crystal, symmetry, theory, volume [Å³/atom], observed
Ti3TlC, "Pm-3m, cubic", DFT-r2SCAN, 15.3, -
Sr3Pt3Zn, Cmcm, r²SCAN+rVV10, 24.1, -
Sr2DyMoO6, P21/c, DFT-HSE06, 13.8, -
Zn2TaN3, P31m, DFT-HSE06, 12.9, -
SrZn2O3, "Immm, orthorhombic", DFT-r2SCAN, 12.3, -
Ba6IrO2, "C2/m, monoclinic", DFT-r2SCAN, 37.1, -
PdCrTiO6, "P42nm, tetragonal", r²SCAN+U, 10.2, -
B2 ScZn, Pm-3m, DFT-r2SCAN, 18.5, volume = 18.80 Å³/atom (diffraction)
copper germanium sulfide, "Imm2, orthorhombic", DFT-r2SCAN, 18.3, -
Pb3SiO8, "P3221, trigonal", DFT-r2SCAN, 12.5, -
ordered Cd0.8Zn0.2S, "Cmc21, orthorhombic", DFT-r2SCAN, 24.1, -
Ba2AgGa7, "P-4m2, tetragonal", DFT-r2SCAN, 22.6, -
strontium selenite, "P21/m, monoclinic", rev-vdW-DF2, 15.4, "volume = 15.29 Å³/atom (295 K, diffraction)"
Pd7InGa2, "I4/mmm, tetragonal", r²SCAN+rVV10, 16.0, -
Sc2Ge2O7, P21/c, DFT-r2SCAN, 12.4, -
Sr2SiS4, "P21/m, monoclinic", r²SCANh, 24.6, -